PBEsol gives Mg4IrCu (I422, #97) (under 10 GPa pressure) a theoretical band-gap energy of 0.00 eV.
B1WC gives ZnGaAlS2O2 (C2, #5) ((001) biaxial strain, ε∥ = +2%, ε⊥ = 0) a theoretical band-gap energy of 2.54 eV.
OFR2 gives Pd2NiGa (P4/mmm) a theoretical band-gap energy of 0.00 eV.
PBEsol predicts that Y2AsBi (P4/nmm, #129) has a theoretical band-gap energy of 0.00 eV.
HSE06 gives LaNi2Si (R-3m, #166) a theoretical band-gap energy of 0.00 eV.
DD-PBE0 predicts that RbNa2H3 (Immm, #71) has a theoretical band-gap energy of 5.53 eV.
HSE06 gives MgZn2CdS2Se2 (Pm, #6) a theoretical band-gap energy of 2.52 eV.
HSE06 gives scheelite-type calcium molybdate ((110)-plane biaxial strain: +1%) a theoretical band-gap energy of 4.84 eV. In experiments on unstrained CaMoO4 (tetragonal scheelite, I41/a), the band gap is 4.5 eV (single crystal, optical absorption).
optB88-vdW predicts that Ti3In (P4/mmm, #123) has a theoretical band-gap energy of 0.00 eV.
DD-RSH-CAM gives CaAg2GeS4 (I222, #23) a theoretical band-gap energy of 1.79 eV.
LDA gives Ti2PtSi2 (P4/mbm, #127) a theoretical band-gap energy of 0.00 eV.
SCAN0 predicts that Pb2Zn4S5Se (R3m) has a theoretical band-gap energy of 2.05 eV.